Computed values

| formula | symmetry | functional | result | expt. |
|---|---|---|---|---|
| RuOs2O6 | Pnnm, orthorhombic | r²SCAN+DMFT at 600 K, paramagnetic | mass enhancement by DMFT 1.06; electronic heat capacity coefficient γ by DMFT, per formula unit 14.7 mJ/(mol K²); largest instantaneous local moment along one axis by DMFT 1.36 μB; paramagnet's largest lasting local moment along one axis by DMFT 0.18 μB; paramagnet's gap by DMFT 0.0 eV | - |
| Ag2MgGeS4 | Pc | derived from DFT (r²SCAN) | band gap of the r2SCAN run from which G0W0 starts 1.88 eV | - |
| Nb2Ni3P4 | P2/m | r²SCAN+rVV10 | net magnetic moment 0.00 μB/atom | - |
| ScFeRh2 | Fm-3m, cubic | DFT-r2SCAN | volume 14.8 Å³/atom | - |
| NASICON-type Li3Fe2(PO4)3 | - | r²SCAN+U | volume 11.3 Å³/atom | volume = 11.21 Å³/atom (diffraction) |
| HfW4C5 | R-3m | a learned potential, Reuss's bound at 300 K, on a structure that the potential relaxed and DFT didn't | Reuss bulk modulus at 300 K by a learned potential 357.1 GPa | - |
| FeScO3 (11-20) surface | P63cm, hexagonal | r²SCAN+U | surface energy 1.17 J/m2 | - |
| NaCoH4 | P4/mmm, tetragonal | DFT-r2SCAN | formation energy -0.02 eV/atom | - |
| CuMnAsO4 | Cmcm, orthorhombic | r²SCAN+U | bulk modulus 124 GPa | - |
| HfMnSi (112) surface | Pnma, orthorhombic | DFT-r2SCAN | surface energy 2.08 J/m2 | - |
| Cs3CI2 | R-3c, rhombohedral | diffusion Monte Carlo on cohesion (with LDA's fixed nodes, against r²SCAN) | correction by diffusion Monte Carlo to the cohesive energy 0.14 eV per atom | - |
| ZrTiO3 | R-3m, rhombohedral | r²SCAN+U | density 5.43 g/cm³; energy above competing phases 169 meV/atom; states at Fermi level 0.10 per eV per atom | - |
| Mn2Ga6P | R-3m, rhombohedral | DFT-r2SCAN | volume 18.7 Å³/atom | - |
| GeSbBr8 | P-1 | r²SCAN+rVV10 | density 4.25 g/cm³; energy above competing phases 54 meV/atom; cohesive energy 2.42 eV/atom | - |
| Hf5MoN6 | C2/m | DFT-r2SCAN | theoretical band gap 0.00 eV | - |
| BiTeF | R3m, rhombohedral | r²SCAN+rVV10 | net magnetic moment 0.00 μB/atom | - |